DFT results

1. magnesium titanium trioxide (MgTiO3) (space group C2/m): MACE-MPA-0+D3(BJ) (machine-learned potential) bulk modulus 157 GPa; vs measured: MgTiO3 (R-3): bulk modulus 161 GPa (single crystal, high-pressure single-crystal X-ray diffraction)
2. ZrSi4Ge5 (space group R3m): PBE volume 23.4 Å³ per atom
3. Ti2SrCaO6 (space group P4/mmm): SCAN calculated smallest direct gap 2.381 eV
4. InAlPBi (space group R3m), on the lattice of InAlPSb: MACE-MPA-0 (machine-learned potential) (remark: without LO-TO splitting) highest zone-center phonon 429 cm⁻¹
5. ZrAl2MgO6 (space group P4/mmm): SCAN (remark: without LO-TO splitting) highest zone-center phonon 894 cm⁻¹
6. Na4H3F (space group Pm-3m), -0.5% axial strain in the [110] direction: PBEsol (remark: doubtful) hole mass (harmonic mean over directions) 1.402 m_e
7. PtIrTa5Nb (space group Pmm2): PET-OMat-S (machine-learned potential) bulk modulus 216 GPa
8. HfTiS2Se2, sheet: PBEsol lattice constant a 3.536 Å, lattice constant b 6.122 Å, mean distance to the nearest neighbour 2.481 Å, height between the outermost atoms 3.035 Å
9. GaIn2Sb3 (space group Cm): PBE density 5.369 g/cm³, mean distance to the nearest neighbour 2.768 Å, lattice constant a 17.05 Å, lattice constant b 4.580 Å, lattice constant c 10.94 Å, β of the conventional cell 105.8 °
10. SnGeSi2O8 (space group P3m1): rigid-ion Morse (force field) volume 20.6 Å³ per atom
11. CdPdY (space group F-43m): LDA mean Fermi velocity 5.235 10⁵ m/s
12. GeScBiTe4 (space group Cccm): LDA calculated band gap 0.00 eV
13. SnCuAg2 (space group P3m1), at 8 GPa: r2SCAN lattice constant a 2.983 Å, lattice constant c 26.23 Å, density 9.811 g/cm³, mean distance to the nearest neighbour 2.694 Å, shortest distance from Sn to its first shell of neighbours 2.692 Å, longest distance from Sn to its first shell of neighbours 3.000 Å
14. stannite Cu2CdSnSe4 (space group I-42m): PBEsol volume 24.1 Å³ per atom; vs measured: volume 24.26 Å³/atom (diffraction)
15. HgZnAu2Ca3Sr3 (space group Amm2), (001) biaxial strain, ε_∥ = +2.4%, ε_⊥ = 0: PBEsol (remark: doubtful) density of states within about 0.2 eV of the Fermi level 0.597 states/eV per atom
16. CrLiS2 (space group P-3m1): LDA calculated band gap 0.00 eV
17. SnZrF6, sheet, -1% biaxial strain in its plane: HSE06@PBE electron affinity 1.33 eV
18. CaYAl8 (space group Cmmm), -1.2% uniaxial strain along [010]: PET-OMAD-S (machine-learned potential) energy relative to the unstrained cell 0.684 meV/atom, uniaxial stress, positive in tension -0.917 GPa
19. inverse spinel magnesium gallium oxide (space group Imma): PBE formation energy -2.14 eV per atom
20. BiInF4 (space group Cmmm): r2SCAN volume 21.4 Å³ per atom
21. V3SnO7 (space group P21/m): r2SCAN magnetic moment 0.27 μB per atom
22. VHf3O8 (space group Cmmm): PBEsol (remark: doubtful) density of states within about 0.4 eV of the Fermi level 0.211 states/eV per atom, spin polarisation near the Fermi level 99.88 %
23. HfZrSi4 (space group P2/c): MACE-MPA-0 (machine-learned potential) bulk modulus 133 GPa
24. ZnCdTe2 (space group P3m1), -1% equibiaxial strain in (0001): PBE calculated smallest direct gap 0.613 eV